Calculated properties

* Li-Si co-doped wurtzite AlN with 12.5% Li and 25% Si on the cation sites, stress-free, Al30Si12Li6N48 SQS supercell, one configuration: HSE06 (remark: not checked against measurements) a-axis lattice parameter 3.073 Å, cell parameter c 4.920 Å
* NbNiAs (space group Pnma), cell setting with b < a < c: r²SCAN a-axis length 6.315 Å, lattice constant b 3.696 Å, cell parameter along the c axis 7.263 Å
* rock salt Al0.83Sc0.17N with compensating vacancies on 2.08% of the cation sites and compensating vacancies on 2.08% of the N sites, stress-free, Al39Sc8N47 SQS supercell, one configuration: LDA a-axis lattice parameter 4.105 Å
* rock salt AlN with Sc on 33.3% of the cation sites, stress-free, one quasi-random Al32Sc16N48 cell: r2SCAN+rVV10 a-axis lattice parameter 4.212 Å
* rock salt Ga0.75Sc0.25N with Lu on 16.7% of the cation sites, stress-free, one quasi-random Ga28Sc12Lu8N48 cell: LDA (remark: not checked against measurements) a-axis lattice parameter 4.351 Å
* Yb-doped polar orthorhombic ZrO2 (Pca2₁) with Yb on 12.5% of cation sites and charge-compensating vacancies on 3.12% of O sites, stress-free, Zr28Yb4O62 SQS supercell, one configuration: HSE06 (remark: not checked against measurements; the polar phase is strongly distorted) a-axis lattice parameter 5.257 Å, b 5.099 Å, cell parameter c 5.127 Å
* Zn-doped polar orthorhombic Hf0.5Zr0.5O2 (Pca2₁) with Zn on 3.12% of cation sites and charge-compensating vacancies on 1.56% of O sites, (001) layer biaxially strained by 0%, one Zr16Hf15ZnO63 quasirandom cell, no configurational averaging: LDA (remark: not checked against measurements) a-axis lattice parameter 5.190 Å, b 4.995 Å, cell parameter c 5.027 Å
* rutile TiO2 with 2 Ga_Ti and 1 V_O per 8-f.u. cell, lowest-energy configuration sampled, (110) thin film at +2% biaxial epitaxial strain, space group P1, axes referred to ideal rutile with a ≤ b: GGA-PBEsol (remark: not checked against measurements; for one orientation of the dopants) cell length a 4.603 Å, lattice constant b 4.611 Å, unit-cell edge length c 3.028 Å, formula unit volume V_fu 32.13 Å3, maximum lattice angle deviation from 90° 0.2 deg
* polar orthorhombic ZrO2 (space group Pca2_1) with 3.12% of the cations replaced by Zn and 3.12% by W, stress-free, Zr30ZnWO64 SQS supercell, one configuration: r2SCAN+rVV10 (remark: not checked against measurements) a-axis lattice parameter 5.267 Å, b 5.052 Å, cell parameter c 5.077 Å
* polar orthorhombic (Pca21) HfO2 with Ca on 3.12% of the cation sites and compensating vacancies on 1.56% of the O sites, (001) film at -1% biaxial strain, one quasi-random Hf31CaO63 cell: LDA (remark: not checked against measurements) a-axis lattice parameter 5.133 Å, b 4.931 Å, cell parameter c 5.052 Å
* Pb-doped polar orthorhombic Hf0.5Zr0.5O2 (Pca2₁) with Pb on 6.25% of cation sites and charge-compensating vacancies on 3.12% of O sites, stress-free, Hf15Zr15Pb2O62 SQS supercell, one configuration: r2SCAN+rVV10 (remark: not checked against measurements) a-axis lattice parameter 5.282 Å, b 5.029 Å, cell parameter c 5.098 Å
* wurtzite AlN with In on 8.33% of the cation sites, with the dopants confined to every second basal plane, stress-free, Al44In4N48 cell: LDA (remark: not checked against measurements) a-axis lattice parameter 3.121 Å, cell parameter c 5.010 Å
* Ga/Sb co-substituted anatase TiO2 with 4 Ga and 4 Sb on the Ti sublattice per 8 f.u., lowest-energy configuration found, relaxed to zero stress, space group P2/c, parent anatase axes with a ≤ b: r2SCAN+rVV10 (remark: not checked against measurements) cell length a 3.881 Å, lattice constant b 3.881 Å, unit-cell edge length c 9.567 Å, formula unit volume V_fu 36.02 Å3, maximum lattice angle deviation from 90° 0.1 deg
* cell of 16 MgO formula units in the NaCl structure with 2 Be substituting for Mg, one quasi-random cell, (111) film at 0% biaxial strain, space group Cm, pseudocubic axes a ≤ b ≤ c: r2SCAN+rVV10 (remark: not checked against measurements) cell length a 4.163 Å, lattice constant b 4.163 Å, unit-cell edge length c 4.179 Å, formula unit volume V_fu 18.11 Å3, maximum lattice angle deviation from 90° 0.6 deg
* disordered fcc Au0.917Pt0.083 alloy: r²SCAN a-axis lattice constant 4.107 Å, average Au-Au bond length 2.908 Å, ⟨d(Au-Pt)⟩ 2.885 Å, average Pt-Pt bond length 2.870 Å
* Ca-Hf co-doped wurtzite AlN with 25% Ca and 25% Hf on the cation sites, stress-free, Al24Ca12Hf12N48 SQS supercell, one configuration: GGA-PBEsol (remark: not checked against measurements) a-axis lattice parameter 3.419 Å, cell parameter c 5.127 Å
* B1 LaTe: RPBE (remark: without dispersion, so weakly bound layers or chains may lie too far apart) a-axis length 6.548 Å [experiment: a = 6.41 Å (rock-salt)]
* La-doped rocksalt Ga0.75Sc0.25N with 2.08% of the cation sites substituted, stress-free, Ga35Sc12LaN48 SQS supercell, one configuration: LDA (remark: not checked against measurements) a-axis lattice parameter 4.285 Å
* wz-Al0.67Sc0.33N with a cation-site B concentration of 8.33%, (0001) layer biaxially strained by +2%, one Al28Sc16B4N48 quasirandom cell, no configurational averaging: LDA (remark: not checked against measurements) a-axis lattice parameter 3.294 Å, cell parameter c 4.680 Å
* rubidium-intercalated graphite (RbC8), a is the shortest and c the longest lattice vector: r²SCAN a-axis length 4.950 Å, lattice constant b 8.574 Å, cell parameter along the c axis 22.600 Å [experiment: a = 4.926, b = 8.532, c = 22.471 Å (X-ray diffraction, on the paper's own axes)]
* wurtzite AlN with Ga on 16.7% of the cation sites and Gd on 16.7% of the cation sites, stress-free, one quasi-random Al32Ga8Gd8N48 cell: r²SCAN (remark: not checked against measurements) a-axis lattice parameter 3.245 Å, cell parameter c 5.150 Å
* Mg-Ti co-doped wurtzite AlN with 16.7% Mg and 16.7% Ti on the cation sites, (0001) layer biaxially strained by -1%, one Al32Mg8Ti8N48 quasirandom cell, no configurational averaging: r2SCAN+rVV10 (remark: not checked against measurements) a-axis lattice parameter 3.154 Å, cell parameter c 5.050 Å
* CsCl-type RhAl: GGA-PBEsol a-axis length 2.9722 Å [experiment: a = 2.981 Å (B2)]
* AlN:In (16.7 cat%), layered hexagonal structure with the layers fixed flat, Al40In8N48 SQS supercell, one configuration, coherent with wurtzite (0001) at -3% biaxial strain: GGA-PBEsol (remark: not checked against measurements) a-axis lattice parameter 3.083 Å, cell parameter c 5.488 Å
* TiO2 in its rutile form, (111) layer lattice-matched to RuO2 by in-plane strain, Cm symmetry, axes labeled as in ideal rutile with a no longer than b: LDA (remark: not checked against measurements; its symmetry isn't settled) cell length a 4.496 Å, lattice constant b 4.496 Å, unit-cell edge length c 2.953 Å, formula unit volume V_fu 29.84 Å3, maximum lattice angle deviation from 90° 1.7 deg
* sphalerite-structure Al0.75Sc0.25N:B (4.17 at.% of cations), stress-free, Al34Sc12B2N48 SQS supercell, one configuration: GGA-PBEsol (remark: not checked against measurements) a-axis lattice parameter 4.463 Å
* anatase TiO2 with 1 Al for Ti and 1 Sb for Ti in 16 formula units, lowest arrangement found, stress-free, space group Pmm2, the ideal anatase cell's axes a ≤ b: GGA-PBEsol (remark: not checked against measurements) cell length a 3.770 Å, lattice constant b 3.772 Å, unit-cell edge length c 9.598 Å, formula unit volume V_fu 34.11 Å3
* rock salt AlN with Sc on 58.3% of the cation sites, stress-free, one quasi-random Sc28Al20N48 cell: LDA a-axis lattice parameter 4.280 Å
* o-Hf0.5Zr0.5O2 (Pca2₁, polar), (011) layer biaxially strained by 0%, one Hf16Zr16O64 quasirandom cell, no configurational averaging: LDA (remark: not checked against measurements) a-axis lattice parameter 5.198 Å, b 4.997 Å, cell parameter c 5.014 Å
* Tm-doped polar orthorhombic ZrO2 (Pca2₁) with Tm on 18.8% of cation sites and charge-compensating vacancies on 4.69% of O sites, stress-free, Zr26Tm6O61 SQS supercell, one configuration: GGA-PBEsol (remark: not checked against measurements; the polar phase is strongly distorted) a-axis lattice parameter 5.221 Å, b 5.115 Å, cell parameter c 5.131 Å
* Zn-Zr co-doped wurtzite AlN with 8.33% Zn and 8.33% Zr on the cation sites, (0001) layer biaxially strained by -3%, one Al40Zn4Zr4N48 quasirandom cell, no configurational averaging: r2SCAN+rVV10 (remark: not checked against measurements) a-axis lattice parameter 3.070 Å, cell parameter c 5.115 Å
* face-centered cubic Ir: RPBE a-axis length 3.8862 Å [experiment: a = 3.839 Å (fcc, synthetic)]